Q: What does DFT-r2SCAN give for Sr2SH2 in I4/mmm (remark: without LO-TO splitting)?
A: The highest Γ-point phonon frequency is 983 cm⁻¹.

Q: What does DFT-HSE06 give for FeIr7 in Fm-3m (at 15 GPa) (remark: not the ground state)?
A: The lowest zone-centre optic mode frequency (negative when imaginary) is 106.5 cm⁻¹.

Q: What does QSGW give for trigonal AlYN2 in P3m1 (+3% uniaxial strain along [1-100], other dimensions held)?
A: The calculated smallest valence-to-conduction band gap at the same k-point is 3.938 eV.

Q: What does DFT-PBEsol give for trigonal CdLiNaO2 in P3m1 (-3% biaxial strain in the (11-20) plane)?
A: The lowest zone-centre optic mode frequency (negative when imaginary) is 121.0 cm⁻¹.

Q: What does DFT-HSE06 give for cubic AlZnPtRu in F-43m (remark: without LO-TO splitting)?
A: The highest Γ-point phonon frequency is 306 cm⁻¹.

Task: estimate the DFT-HSE06 result for tetragonal RuSrGe3 in I4mm (remark: doubtful: it includes the strain energy of another functional's geometry).
Answer: E_f -0.4 eV/atom

Task: estimate the DFT-HSE06 result for CaScSeS in R3m.
Answer: E_f -2.0 eV/atom

Task: estimate the PET-OMAD-S+D3(BJ) (machine-learned potential) result for rhombohedral MgCs2C2O6 in R-3m (remark: doubtful: it relaxed to a cell whose proportions differ from the given one's by over 8%).
Answer: isotropic shear modulus μ (Hill approximation) 22.37 GPa, Young's modulus (Voigt–Reuss–Hill average) 57.72 GPa, ν (Hill average) 0.290, speed of sound (longitudinal, polycrystalline) 4.173 km/s, speed of sound (shear waves, polycrystal) 2.270 km/s and θ_D from elastic constants 310.9 K

Task: estimate the evGW@r²SCAN result for rhombohedral Al2In2P3Sb in R3m.
Answer: calculated band gap 1.5 eV

Experiment gives TiS (P63/mmc) a volume of 15.18 Å³/atom (diffraction).
Task: estimate the PET-OMat-S (machine-learned potential) result for TiS in P63/mmc.
Answer: mean atomic volume 15 Å³/atom

Task: estimate the SG4 result for rhombohedral YRbSe2 in R3m (on the lattice of KYSe2).
Answer: calculated band gap 1.9 eV

Q: What does MS-PBEl give for orthorhombic Sn2CdPb3Te6 in Amm2?
A: The mean atomic volume is 33 Å³/atom.